At the r2SCAN level, cubic Sn (Pm-3m, #221) (under 0.5 GPa) (remark: doubtful) shows a mean Fermi velocity of 13.72 10⁵ m/s.
According to PBEsol, PdAu6Cu2Sn3 (P-3m1) (at 6 GPa) has a volume of 16.6 Å³/atom.
At the MACE-MPA-0 (machine-learned potential) level, monoclinic ordered LiTa0.5Nb0.5O3 (C2, #5) (+1.5% uniaxial strain parallel to [010]) shows an energy relative to the unstrained cell of 1.346 meV/atom and a uniaxial stress, positive in tension of 2.237 GPa.
According to r2SCAN+rVV10, Ni2AuAg (C2/m) (spins alternating (100) planes) has a net magnetic moment of 0.00 μB/atom.
According to PBE, rhombohedral Li2Ag4ZnPb (R-3m, #166) ((0001)-plane biaxial strain: -2.4%) has a lattice constant a of 4.514 Å, a lattice constant c of 23.80 Å, a density of 8.515 g/cm³, a mean distance to the nearest neighbour of 2.715 Å, a shortest distance from Zn to its first shell of neighbours of 2.645 Å and a longest distance from Zn to its first shell of neighbours of 2.736 Å.
At the vdW-DF-C09 level, orthorhombic Cu3Se2 (Cmm2, #35) (biaxially strained by -3.6% in the (001) plane, cell otherwise fixed) shows a density of states within about 0.2 eV of the Fermi level of 0.764 states/eV per atom, an energy relative to the unstrained cell of 23.19 meV/atom and a mean in-plane stress, positive in tension of -6.606 GPa.
According to r2SCAN, monoclinic CuFeZr2F11 (C2/m, #12) has a net magnetic moment of 0.27 μB/atom.
At the MS2 level, orthorhombic Rb2Zn3GeAs4 (C222, #21) ((001)-plane biaxial strain: -1%) shows a theoretical band gap of 0.00 eV.
At the PBEsol level, hexagonal YMn3Nb3Ge6 (P6mm, #183) shows a net magnetic moment of 0.45 μB/atom.
At the optB88-vdW level, In3Ag5O4 (C2/m) shows a theoretical band gap of 0.00 eV.
At the PET-MAD-S 1.6 (machine-learned potential) level, HfCrFe2 (P4/mmm) (-1.2% uniaxial strain along [001]) shows an energy relative to the unstrained cell of 1.709 meV/atom and a uniaxial stress, positive in tension of -3.510 GPa.
At the rVV10 level, rock-salt HfN (Fm-3m) shows a volume of 11.9 Å³/atom. When it is measured, the volume is 11.53 Å³/atom (diffraction).
According to PBEsol, tetragonal Ti2Ag (I4/mmm, #139) (biaxially strained by +2% in the (001) plane, cell otherwise fixed) has a mean distance to the nearest neighbour of 2.838 Å, a shortest distance from Ag to its first shell of neighbours of 2.922 Å and a longest distance from Ag to its first shell of neighbours of 2.957 Å.
At the PBEsol level, a sheet of Sb2Te3 shows an electron affinity of 4.26 eV.
At the MACE-MPA-0 (machine-learned potential) level, rhombohedral Hf2AuAl3 (R-3m, #166) (biaxially strained by +2.4% in the (11-20) plane, cell otherwise fixed) shows an energy relative to the unstrained cell of 21.56 meV/atom and a mean in-plane stress, positive in tension of 7.606 GPa.
At the PBEsol level, rhombohedral ordered Sn0.5Ge0.5S (R-3m, #166) shows a volume of 21.2 Å³/atom.
At the PET-OMat-S (machine-learned potential) level, NiAs-type ScTe (biaxially strained by +3% in the (0001) plane, cell otherwise fixed) (remark: without LO-TO splitting) shows a highest zone-center phonon frequency of 193 cm-1.
According to PBEsol, In3Bi (Fm-3m) has a theoretical band gap of 0.00 eV.
At the PBE level, rhombohedral Y6TeO12 (R-3, #148) shows a formation energy of -3.09 eV/atom.
At the PBEsol level, orthorhombic MgHfB4 (Pmmm, #47) shows a volume of 9.6 Å³/atom.
According to PBE, cubic Na2TiCl6 (Fm-3m, #225) (remark: without LO-TO splitting) has a highest zone-center phonon frequency of 328 cm-1.
At the LDA level, As3Se2S (P-3m1) (at 20 GPa) shows a volume of 16.8 Å³/atom.
At the PET-OMat-S+D3(BJ) (machine-learned potential) level, tetragonal TiRuIrAl (P4mm, #99) (under 9 GPa) shows a lowest optical phonon at the zone centre (negative if imaginary) of 156.8 cm⁻¹.
According to MACE-MPA-0 (machine-learned potential), rutile GeO2 (P42/mnm) has an elastic constant C44 of 138.6 GPa, a Poisson's ratio (Hill average) of 0.238, a longitudinal speed of sound in a polycrystal of 7.955 km/s, a transverse speed of sound in a polycrystal of 4.666 km/s and an elastic Debye temperature of 721.5 K. Measurements on it find a C44 of 161.5 GPa (rutile structure, 298 K), a Poisson's ratio of 0.26 (tetragonal, isotropic average), a longitudinal speed of sound of 8.56 km/s (rutile, 298 K), a transverse speed of sound of 4.9 km/s (rutile, 298 K) and a Debye temperature of 870 K (tetragonal).
According to PBE, orthorhombic WTiC (Pna2_1, #33) ((001)-plane biaxial strain: -0.75%) has a volume of 12.5 Å³/atom.
According to r2SCAN, tetragonal MoAs (I4_1md, #109) has a formation energy of -0.24 eV/atom.
At the PBE+D3 level, rhombohedral LiHP2O6 (R32, #155) shows a formation energy of -1.47 eV/atom.
According to RPBE, Sc3In2N5 (I4/mmm) (+0.5% biaxial strain in the (001) plane) has an energy relative to the unstrained cell of 0.509 meV/atom and a mean in-plane stress, positive in tension of 1.470 GPa.
At the optB88-vdW level, orthorhombic HfTaN (Pmn2_1, #31) (Pmn21 configuration, 50% heteroatomic pairs) shows a density of states within about 0.4 eV of the Fermi level of 0.317 states/eV per atom.
According to PBEsol, monoclinic Au10CdSn (C2, #5) has a formation energy of -0.08 eV/atom.
At the r2SCAN level, orthorhombic Ag2SO4 (Fddd) (remark: doubtful) shows a hole mass (harmonic mean over directions) of 1.320 m_e.
According to PBE+D3(BJ), 2H-SnS2 has an elastic constant C33 of 30.28 GPa, an elastic constant C44 of 11.40 GPa and a Poisson's ratio (Hill average) of 0.233. As measured, it has a C33 of 39 GPa (2H (also labelled 1T), trigonal berndtite, single crystal, 295 K, rho*v_L^2 from time-domain Brillouin scattering velocity).